Simulation summary

* Ruddlesden-Popper Ba2SnO4 (space group I4/mmm), +2% uniaxial strain along [110]: hybrid DFT (HSE06) calculated lowest direct bandgap 4.628 eV
* Sr₂PtSe (space group No. 166): GW (G0W0@r2SCAN) calculated lowest direct bandgap 2.027 eV
* cubic perovskite KTaO₃, -1% [111] uniaxial strain: DD-r2SCANH calculated lowest direct bandgap 4.806 eV [measured: unstrained KTaO3 (Pm-3m): smallest direct gap = 4.35 eV (single crystal, spectroscopic ellipsometry)]
* TiSiC₂ (space group No. 160), +0.5% [0001] uniaxial strain: sX-LDA calculated lowest direct bandgap 1.922 eV